Computed values

crystal	symmetry	case	measured	functional	remark	atomic volume [Å³/atom]
Nd2NiO4	I4/mmm	-	volume 12.96 Å³/atom (diffraction)	PBE	not the ground state	12.8
B4SbP3	P-43m	-	-	PBE	-	13.2
Mo4SSe3Te4	Pm	-2.4% uniaxial strain along [010]	-	r2SCAN+rVV10	-	22.5
GaAl2BP4	P3m1	-	-	PBE	-	18.6
Ba2YInSe5	Cmc21	-0.5% biaxial strain in the (001) plane	unstrained Ba2YInSe5 (Cmc21): volume 29.37 Å³/atom (153 K, diffraction)	r2SCAN	-	30.2
MgC2	I4/mmm	-	-	rSCAN	-	12.1
In2Ga2AlSb5	C222	-	-	r2SCAN	-	31.5
MgCdTe2	Pmn21	-	-	PET-OMat-S+D3(BJ) (machine-learned potential)	-	33.9
In3Ga	Cmmm	at 2 GPa	-	PBE	-	24.2
CuZrO3	R3	-	-	PBEsol	not the ground state	11.3
TaSnS4	P-6m2	-	-	LDA	-	19.3
Rh2Cu	I4/mcm	+1% biaxial strain in the (100) plane	-	MACE-MPA-0 (machine-learned potential)	-	13.7
HfN	P6_3/mmc	+3.6% uniaxial strain along [0001]	unstrained HfN (Fm-3m): volume 11.53 Å³/atom (diffraction)	PBE	-	11.9
In2TeS	Fmmm	-0.5% biaxial strain in the (001) plane	-	MACE-MPA-0 (machine-learned potential)	-	31.0
Al2B4N3As3	Amm2	-	-	rev-vdW-DF2	-	15.1
1T-HfSe2	P-3m1	+1.5% biaxial strain in the (0001) plane	-	LDA	-	23.7